DFT results

Calculations on Nb$_\text{Mo}$ in WMoSTe$_3$ in P3m1 (1 of 4 replaced) with DFT (PBE) yield a calculated highest occupied to lowest unoccupied eigenvalue gap of 0.000 eV.
Experimentally, bulk CuAlSe2 (I-42d) has a band gap of 2.72 eV (298 K, direct). Calculations on a (110)-oriented surface of chalcopyrite CuAlSe$_2$ (8.0 Å slab) with RPBE yield a calculated band gap E$_g$ of 1.48 eV.
With DFT (PBEsol), we obtain for the (010) surface of CoNiSi2 in Pmn21 (15.4 Å film) (remark: doubtful: it includes the strain energy of another functional's geometry) a surface energy σ of 2.95 J/m2.
Calculations on Vac$_\text{B}^{0}$ (site 3 of 4) in B$_{12}$AsP in R3m (relative to the pure elements, supercell of 56 atoms) with DFT (PBEsol) yield an E$_{form}$ of 5.05 eV.
With r2SCAN+D3(BJ), we obtain for Hf$_2$ZrTiS$_8$ in P2/m a hole effective mass (harmonic mean over directions) of 0.739 m0.
Calculations on a (11$\bar{2}$0)-oriented surface of NiCu in P$\bar{6}$m2 (8.6 Å slab) with optB88-vdW (remark: doubtful) yield a spin polarization P close to the Fermi level of -35.88 %.
Calculations on Vac$_\text{Se}^{0}$ in a sheet of Sc$_2$SeTe$_2$ (relative to the pure elements, supercell of 35 atoms) with DFT (PBE) (remark: doubtful: it includes the strain energy of another functional's geometry) yield an E$_{form}$ of 3.73 eV.
With DFT (r2SCAN), we obtain for a neutral P vacancy (next to 3 Al and 1 In) in In2AlP3 in P3m1 (24-atom cell) (remark: doubtful) a calculated widest gap in the density of states around E$_F$ of 0.408 eV.
With DFT (PBEsol), we obtain for ScZn$_2$Te$_3$H in P$\bar{6}$m2 an a-axis lattice constant of 3.878 Å, a unit-cell parameter c of 10.69 Å, a crystallographic density D$_x$ of 6.675 g/cm³, a nearest-neighbor distance averaged over all atoms of 2.636 Å and a separation of the closest pair of atoms of 2.239 Å.
Calculations on a (11$\bar{2}$0)-cut slab of TaN (thickness of about 9 Å, with substitution of the outermost Ta by W) with hybrid DFT (HSE06) (remark: doubtful: this k-mesh is coarse for a metal) yield a WF of 4.93 eV.
As measured, TiO2 (rutile, P42/mnm) has an electron affinity of 4 eV (single crystal, vacuum-reduced n-type, derived using Au work function 4.9 eV, Au Schottky barrier height). Calculations on the (10-11) surface of TiO2 in P6222 (3.9 Å film) with PBEsol+U yield an E$_{vac}$ − E$_{CBM}$ of 4.42 eV.
With MACE-MPA-0 (machine-learned potential), we obtain for As$_\text{Ge}$ in ordered Ge$_{0.25}$Si$_{0.75}$ in P$\bar{4}$m2 (1 of 8 replaced) a substitution energy of 0.14 eV.
Calculations on a (110)-oriented surface of SrMg in Pm$\bar{3}$m (11.8 Å slab) with DFT (PBE) yield a surface energy σ of 0.49 J/m2.
Calculations on Mg$_\text{Al}$ in ordered Ga$_{0.5}$Al$_{0.5}$N in R3m (1 of 7 replaced) with DFT (PBE) (remark: doubtful: it includes the strain energy of another functional's geometry) yield a substitution energy of 2.97 eV.
Calculations on As substituting for Si in Cr3Si in Pm-3n (25% As) with PW91 yield a density of states within about 0.4 eV of the Fermi energy of 0.750 states/eV per atom.
Calculations on H$_\text{i}^{0}$ in WMo$_3$S$_7$Te in P3m1 (relative to the pure elements, supercell of 36 atoms) with DFT (LDA) (remark: doubtful: it includes the strain energy of another functional's geometry) yield an E$_{form}$ of 0.52 eV.
In the lab, V (Im-3m) shows a volume of 13.88 Å³/atom (diffraction). Calculations on body-centered cubic V with DFT (PBEsol) yield an atomic volume of 13.1 A^3/atom.
With Stillinger-Weber (force field), we obtain for Zn5SSe2Te2 in R3m an elastic tensor component C$_{44}$ of 28.39 GPa.
Calculations on a (100)-oriented surface of YNbO$_4$ in P2$_1$ (15.3 Å slab) with DFT (PBE) (remark: doubtful: it includes the strain energy of another functional's geometry) yield a surface energy σ of 0.92 J/m2.
Experimentally, SnSe2 (P-3m1) has an electron affinity of 5.18 eV (n-type). Calculations on a 2D sheet of 1T-SnSe$_2$ (1 ML) with vdW-DF-cx yield an E$_{vac}$ − E$_{CBM}$ of 5.30 eV.
As measured, CdSnAs2 (I-42d) has a band gap of 0.26 eV (chalcopyrite, 298 K). With DFT (PBEsol), we obtain for chalcopyrite CdSnAs2 in I-42d a calculated band gap E$_g$ of 0.00 eV.
With DFT (PBE), we obtain for Vac$_\text{Te}^{0}$ (site 4 of 4) in ordered Cd$_{0.5}$Zn$_{0.5}$Te in P1 (relative to the pure elements, supercell of 32 atoms) (remark: doubtful: it includes the strain energy of another functional's geometry) an E$_{form}$ of 2.35 eV.
With PBEsol+D3(BJ), we obtain for a (110)-oriented surface of B1 ZnO (7.6 Å slab) (remark: doubtful: it includes the strain energy of another functional's geometry) a surface energy σ of 2.36 J/m2.
With hybrid DFT (HSE06), we obtain for a 2D sheet of ThTe$_2$I$_2$ in C2/m (2 monolayers) an E$_{vac}$ − E$_{CBM}$ of 4.05 eV.
With DFT (PBE), we obtain for Sc$_\text{Sr}$ in SrCeO$_3$ in P3m1 (1 of 6 replaced) a total magnetic moment per cell of 1 μB and a largest atomic spin magnetic moment of 0.256 μB.
With HSE06@PBE, we obtain for Vac$_\text{Hf}^{0}$ (next to 4 N and 3 O) in Hf$_2$N$_2$O in C2/m (30 atoms/cell) a calculated highest occupied to lowest unoccupied eigenvalue gap of 1.406 eV, a total magnetic moment per cell of 2 μB and a largest atomic spin magnetic moment of 0.254 μB.
Calculations on HfTiCu$_2$Ge$_2$ in I4mm with PET-OMat-S (machine-learned potential) yield a B$_0$ of 132 GPa.
Calculations on a neutral Ru-on-P antisite in EuRu4P12 in Im-3 (34-atom cell, from the pure elements) with PET-OMat-S (machine-learned potential) yield an E$_{form}$ of 2.43 eV.
With vdW-DF-C09, we obtain for the (001) surface of AgCu in C2/m (12.9 Å film) a density of states within about 0.2 eV of the Fermi energy of 0.312 states/eV per atom.
Calculations on Vac$_\text{Se}^{0}$ (next to 2 Bi and 1 Sb) in BiSbSeTe$_2$ in P1 (30 atoms/cell) with HSE06@PBE yield a calculated widest gap in the density of states around E$_F$ of 0.505 eV and a calculated highest occupied to lowest unoccupied eigenvalue gap of 0.505 eV.
Calculations on a (100)-oriented surface of HfTi$_5$N$_6$ in C2/m (4.5 Å slab) with DFT (PBE) yield a density of states within about 0.2 eV of the Fermi energy of 0.463 states/eV per atom.
Calculations on ordered Hf$_{0.5}$Zr$_{0.5}$O$_2$ in P2$_1$/c with HSE03 yield a calculated band gap E$_g$ of 5.12 eV.